Task: estimate the PET-OMAD-S+D3(BJ) (machine-learned potential) result for In3P2As [Imm2].
Answer: modulus of rigidity (Hill average) 29.05 GPa, Young's modulus (Voigt–Reuss–Hill average) 75.94 GPa, VRH Poisson's ratio 0.307, empirical-model Hv 4.387 GPa, longitudinal wave velocity of the polycrystalline aggregate 4.473 km s⁻¹ and isotropic aggregate V_S 2.360 km s⁻¹

Q: What does GGA-PBEsol give for F6KSb [P4_2/mcm] (P = 10 GPa)?
A: The cell volume per atom is 13.4 A^3/atom.

Q: What does GGA-PBE give for sinoite (N2OSi2) (ε_[001] = -1%, uniaxial)?
A: The distance from oxygen to the furthest atom in its first coordination sphere is 1.640 Å and the mean transverse normal strain is 0.121 %.

Task: estimate the MACE-MPA-0 (machine-learned potential) result for the V-Pt-Pd compound V6PtPd [Pm-3] ((001)-plane biaxial strain: -0.75%).
Answer: strain energy per atom 1.533 meV atom⁻¹ and ⟨σ_∥⟩ (tension positive) -2.433 GPa

Task: estimate the GGA-PBEsol result for F6Rb2Si [Fm-3m] (in the K2SiF6 lattice).
Answer: mean NN distance 1.965 Å and Rb-site bond length averaged over the 12 nearest neighbours 2.871 Å

Q: What does r²SCAN give for ordered Mg0.5Cd0.25Zn0.25Se [Pm]?
A: The E_form is -1.12 eV/atom.

Q: What does GGA-PBEsol give for ordered Cd0.5Hg0.5Se [Cm]?
A: The cell volume per atom is 28.5 A^3/atom.

Task: estimate the rev-vdW-DF2 result for Ge2N4Si [R3m].
Answer: calculated smallest valence-to-conduction band gap at the same k-point 1.951 eV

Q: What does GGA-PBE give for Pb2HfZrO6 [P4/mmm]?
A: The cell volume per atom is 14.5 A^3/atom.

Q: What does SevenNet-0 (machine-learned potential) give for ordered Mg0.5Zn0.5In2O4 [F-43m]?
A: The bulk modulus B_0 is 131 GPa.

Q: What does EAM (force field) give for the Fe-Co-Pt-Ni compound Fe3CoPt3Ni5 [Pmm2] (ε_biax = -2.25% in the (001) plane, all other strains zero)?
A: The strain energy per atom is 15.48 meV atom⁻¹ and the ⟨σ_∥⟩ (tension positive) is -9.966 GPa.

Task: estimate the GGA-PBE result for α-quartz GeO2 [P3_221].
Answer: cell volume per atom 14.4 A^3/atom
Measurements on it find a volume of 13.54 Å³/atom (298 K, diffraction).

Task: estimate the rev-vdW-DF2 result for the W-Al compound WAl [Cmmm].
Answer: lowest optical-branch frequency at the BZ center (negative for an imaginary mode) 27.70 cm⁻¹

Q: What does PBE0 give for ordered CdSn2S1.5Se1.5 [P2/m] (in the Pb2Sn4S3Se3 lattice)?
A: The calculated band gap is 1.19 eV.

Task: estimate the GGA-PBEsol result for Ba2RuTaO6 (barium ruthenium tantalum oxide) [Fm-3m].
Answer: cell volume per atom 13.0 A^3/atom

Q: What does DFT-LDA give for the Pt-Cu-Sn compound PtCu3Sn4 [P2/m] (ε_biax = +2% in the (010) plane, all other strains zero)?
A: The calculated band gap is 0.00 eV.

Task: estimate the PBE+D3(BJ) result for PbHgS2 (lead mercury sulfide) [R3m].
Answer: E_form -0.31 eV/atom

Task: estimate the GGA-PBE result for Cs4Cu6Te5 [P31m] (+1.6% biaxial strain in the (11-20) plane).
Answer: strain energy per atom -0.115 meV atom⁻¹ and ⟨σ_∥⟩ (tension positive) -0.056 GPa

Q: What does GGA-PBEsol give for LiPS4Zn [I-4] ((001)-plane biaxial strain: -3%) (remark: without LO-TO splitting)?
A: The maximum zone-center phonon frequency (no LO-TO splitting) is 542 cm⁻¹.

Task: estimate the GGA-PBEsol result for Au3Al2GaSe6 [Cm].
Answer: cell volume per atom 24.9 A^3/atom

Q: What does GGA-PBE give for HfPtSn [F-43m] (on the lattice of TiPtSn)?
A: The mean NN distance is 2.698 Å and the Hf-site bond length averaged over the 4 nearest neighbours is 2.698 Å.

Q: What does r²SCAN give for Y3Au3Sb4 (yttrium gold antimonide) [I-43d] (ε_biax = +2.4% in the (001) plane, all other strains zero)?
A: The mean NN distance is 2.889 Å, the min. Sb–1NN distance is 2.807 Å and the distance from antimony to the furthest atom in its first coordination sphere is 2.831 Å.

Task: estimate the GGA-PBE result for a sheet of Al2SeS.
Answer: ionization potential (IP) 5.97 eV

Task: estimate the GGA-PBE result for CaBi2O4 (calcium bismuth oxide) [Imma].
Answer: cell volume per atom 17.5 A^3/atom

Task: estimate the GGA-PBE result for ordered In0.5Ga0.5P0.5As0.5 [P3m1] (ε_[0001] = -3%, uniaxial).
Answer: strain energy per atom 8.818 meV atom⁻¹ and uniaxial stress (tension positive) -3.713 GPa

Task: estimate the PET-OMAD-S (machine-learned potential) result for SnSi5 (tin silicide) [P3m1].
Answer: lowest optical-branch frequency at the BZ center (negative for an imaginary mode) 57.61 cm⁻¹

Q: What does vdW-DF-cx give for ordered Ge0.5Si2.5N4 [Pm] (remark: doubtful: it includes the strain energy of another functional's geometry)?
A: The E_form is -1.06 eV/atom.

Q: What does rev-vdW-DF2 give for MoNbSSe3 [P3m1] ((0001)-plane biaxial strain: -0.5%)?
A: The average DOS within approximately ±0.2 eV of the Fermi level is 0.462 states/eV per atom, the strain energy per atom is 0.756 meV atom⁻¹ and the ⟨σ_∥⟩ (tension positive) is -1.062 GPa.

Q: What does GFN1-xTB (tight binding) give for GeSi7 [P-4m2]?
A: The bulk modulus B_0 is 83 GPa.

Q: What does PBE0@PBE give for InAl2N3 (indium aluminum nitride) [Cm] ((010)-plane biaxial strain: +1%)?
A: The calculated smallest valence-to-conduction band gap at the same k-point is 3.307 eV.

Task: estimate the GGA-PBEsol result for the Ru-Co-Ni compound Ru3Co2Ni [P-3m1].
Answer: cell volume per atom 12.0 A^3/atom

Q: What does DFT-LDA give for ReMoO6 (rhenium molybdenum oxide) [P4/mnc]?
A: The bulk modulus B_0 is 112 GPa.